DFT results

Q: What does rev-vdW-DF2 give for K2Te [Fm-3m]?
A: The enthalpy of formation is -1.04 eV/atom.

Q: What does DFT (PBE) give for CeCo3B2 [P6/mmm]?
A: The volume per atom is 11.1 Å³/atom.
As measured, it has a volume of 11.23 Å³/atom (diffraction).

Task: estimate the CAM-B3LYP result for BaHgSe2 [Pmc2_1] (on the r2SCAN+rVV10 structure).
Answer: calculated minimum vertical gap between the valence and conduction bands 3.99 eV
Measurements on BaHgSe2 (Pmc21) find a band gap of 1.56 eV (optical diffuse reflectance spectroscopy).

Q: What does DFT (PBEsol) give for BaZnF4 [Cmc2_1]?
A: The bulk modulus B is 61 GPa.